Simulation summary

orthorhombic Sc8Ni2BaO15 [Cmc2_1] by r2SCAN+U, at 300 K with vibrations → volume at 300 K with vibrations by r2SCAN+U 12.18 Å³ per atom
rock salt nickelous oxide by r2SCAN+U, at 300 K with vibrations → volume at 300 K with vibrations by r2SCAN+U 9.27 Å³ per atom [observed: volume = 9.12 Å³/atom (diffraction)]